DFT results

crystal  symmetry  functional  remark  result  lab value
ZnTe  F-43m  r2SCAN+rVV10, corrected for spin-orbit coupling  -  formation energy per atom -0.53 eV per atom  formation enthalpy -30 kcal/mol (298 K)
chalcopyrite TlCuSe$_2$  -  HSE06+D3  -  volume per atom 24.5 Å³/atom  volume 24.81 Å³/atom (diffraction)
KI  No. 225  PBEsol  -  longitudinal sound speed c$_l$ 2.52 km s⁻¹; transverse sound velocity 1.38 km s⁻¹; Debye characteristic temperature 125 K  longitudinal speed of sound 2.57 km/s (298 K), transverse speed of sound 1.387 km/s (rock salt, single crystal, 298 K, Hill average of single-crystal constants, ultrasonic pulse), Debye temperature 131 K (single crystal)
wurtzite-derived BeSiN$_2$  -  r2SCAN  -  c$_{44}$ 167 GPa; c$_{66}$ 195 GPa  -
MgAl$_2$O$_4$ spinel  No. 227  revPBE+D3  -  formation energy per atom -2.96 eV per atom  formation enthalpy -2299.1 kJ/mol (298.15 K, oxide melt solution calorimetry)
L21 Co$_2$VGa  -  PBEsol  -  formation energy per atom -0.34 eV per atom  formation enthalpy -113 kJ/mol (at 298 K, by direct synthesis calorimetry)
zinc-blende InP  F-43m  r2SCAN+D3  -  formation energy per atom -0.36 eV per atom  formation enthalpy -88.7 kJ/mol (298 K)
SrBi2Nb2O9  Cmc21  r2SCAN+rVV10  without LO-TO splitting  highest optical phonon frequency at Γ 894 cm⁻¹  -
inverse spinel Fe$_2$TiO$_4$  No. 74  PET-OMATPES (a learned potential that was trained on r2SCAN), at its own relaxed structure and not DFT's  in space group Pnma  formation energy per atom -2.13 eV per atom  Fe2TiO4 (ulvöspinel, Fd-3m): formation enthalpy -1493.8 kJ/mol (298.15 K)
BaTm$_2$CuO$_5$  No. 62  HSE06  -  high-frequency relative permittivity 4.17  -
CsInTe$_2$  No. 15  HSE06, corrected for spin-orbit coupling  -  computed electronic band gap 1.96 eV  CsInTe2 (I4/mcm): band gap 2.16 eV
spinel CuRh2S4  Fd-3m  SCAN  -  formation energy per atom -0.59 eV per atom  -
Magnéli phase V$_5$O$_9$  -  HSEsol  -  computed electronic band gap 1.24 eV  band gap 0.2 eV
cubic SrF$_2$  No. 225  PET-OMAD, harmonic, on a structure that the potential relaxed and DFT didn't  without LO-TO splitting  highest optical phonon frequency at Γ 280 cm⁻¹  highest zone-centre phonon 383 cm⁻¹ (fluorite, 300 K)
pyrite-type RuS$_2$  No. 205  r2SCAN  -  cohesive energy E$_{coh}$ 4.77 eV per atom  cohesive energy 4.88 eV per atom
Ti$_2$AlN MAX phase  -  PBE+D3  -  formation energy per atom -1.23 eV per atom  -
cubic SrTiO3  Pm-3m  PBE  -  lattice parameter a 3.935 Å  a = 3.904 Å (neutron powder diffraction)
MgO  Fm-3m  rVV10  -  compression modulus 153 GPa  bulk modulus 160 GPa (periclase, isothermal)
KV$_2$O$_4$(IO$_3$)$_3$  No. 46  PBEsol  -  formation energy per atom -1.26 eV per atom  -
CeRu4Sb12  Im-3  HSE06  -  formation energy per atom -0.50 eV per atom  -
rhombohedral Bi$_2$Se$_3$  -  HSE06+D3  -  computed smallest direct band-gap energy E$_g$,dir 0.58 eV  band gap 0.3 eV (quintuple-layer structure, ARPES)
Fe2GeO4  Fd-3m  MS2  -  volume per atom 9.5 Å³/atom  volume 10.63 Å³/atom (diffraction)
YAg  Pm-3m  optB86b-vdW  -  lattice parameter a 3.604 Å  a = 3.619 Å (300 K)
rock-salt RbF  No. 225  PBE  -  lattice parameter a 5.744 Å  a = 5.64 Å (298 K)